Computed values

With HSE06 with spin-orbit coupling, we obtain for wurtzite MgTe [P63mc] a HSE06+SOC band gap of 3.02 eV, a HSE06 spin-splitting energy ΔE at the VBM of 0.000 meV, a linear spin-splitting coefficient at the valence band maximum (HSE06) of 0.11 eV Å, a proportion of Rashba-type spin texture at the VB edge calculated with HSE06 of 100 %, a proportion of spin along one axis at the top of the valence band (HSE06 functional) of 50 % and an overall single-axis fraction of the VBM spin texture (HSE06) of 50 %. As measured, MgTe (P63mc) has a band gap of 3.49 eV (β, wurtzite, direct).
With HSE06 with spin-orbit coupling, we obtain for zinc-blende InP [F-43m, No. 216] a HSE06+SOC band gap of 1.38 eV, a HSE06 valence-band split-off energy of 0.119 eV, a HSE06 spin-splitting energy ΔE at the VBM of 0.000 meV, a CBM spin splitting (HSE06) of 0.000 meV, a HSE06 k-linear spin-splitting coefficient at the CBM of 0.00 eV Å and a relative weight of the Rashba component in the HSE06 conduction-band-edge spin texture of 0.00 %. As measured, it has a band gap of 1.34 eV (298 K).
With HSE06 with spin-orbit coupling, we obtain for Al31C16SbSe8S8 [P1] a HSE06+SOC band gap of 1.03 eV, a HSE06 spin-splitting energy ΔE at the VBM of 0.000 meV, a CBM spin splitting (HSE06) of 0.000 meV, a HSE06 k-linear spin-splitting coefficient at the CBM of 0.01 eV Å, a relative weight of the Rashba component in the HSE06 conduction-band-edge spin texture of 0.00 % and a valley splitting at the valence band maximum (HSE06) of 0.000 meV.
Calculations on B20 RuSi with HSE06 with spin-orbit coupling yield a HSE06+SOC band gap of 0.65 eV, a HSE06 spin-splitting energy ΔE at the VBM of 114 meV, a CBM spin splitting (HSE06) of 67 meV, a valley splitting at the valence band maximum (HSE06) of 114 meV and an E_g^dir − E_g (HSE06+SOC) of 0.11 eV. Experimentally, it has a band gap of 0.26 eV (electrical transport).
With HSE06 with spin-orbit coupling, we obtain for monoclinic Ag2HgSiTe3Se [Cm, No. 8] a HSE06+SOC band gap of 0.80 eV, a HSE06 spin-splitting energy ΔE at the VBM of 3 meV, a linear spin-splitting coefficient at the valence band maximum (HSE06) of 0.36 eV Å, a proportion of Rashba-type spin texture at the VB edge calculated with HSE06 of 43 %, a proportion of spin along one axis at the top of the valence band (HSE06 functional) of 96 % and an overall single-axis fraction of the VBM spin texture (HSE06) of 92 %.
With HSE06 with spin-orbit coupling, we obtain for GeSi7 [P-43m] a HSE06+SOC band gap of 0.93 eV, a HSE06 valence-band split-off energy of 0.091 eV, a HSE06 spin-splitting energy ΔE at the VBM of 0.000 meV, a CBM spin splitting (HSE06) of 0.000 meV, a HSE06 k-linear spin-splitting coefficient at the CBM of 0.00 eV Å and a relative weight of the Rashba component in the HSE06 conduction-band-edge spin texture of 0.00 %.
Calculations on orthorhombic CaPb7Zr4Ti4O24 [Fmm2, No. 42] with HSE06 with spin-orbit coupling yield a HSE06+SOC band gap of 3.30 eV, a HSE06 spin-splitting energy ΔE at the VBM of 9 meV, a linear spin-splitting coefficient at the valence band maximum (HSE06) of 0.29 eV Å, a proportion of Rashba-type spin texture at the VB edge calculated with HSE06 of 100 %, a proportion of spin along one axis at the top of the valence band (HSE06 functional) of 50 % and an overall single-axis fraction of the VBM spin texture (HSE06) of 50 %.
With HSE06 with spin-orbit coupling, we obtain for trigonal PbHgB4C16N16 [P-3m1, No. 164] a HSE06+SOC band gap of 5.64 eV, a HSE06 spin-splitting energy ΔE at the VBM of 0.000 meV, a linear spin-splitting coefficient at the valence band maximum (HSE06) of 0.00 eV Å, a proportion of Rashba-type spin texture at the VB edge calculated with HSE06 of 0.00 %, a CBM spin splitting (HSE06) of 0.000 meV and a HSE06 k-linear spin-splitting coefficient at the CBM of 0.00 eV Å.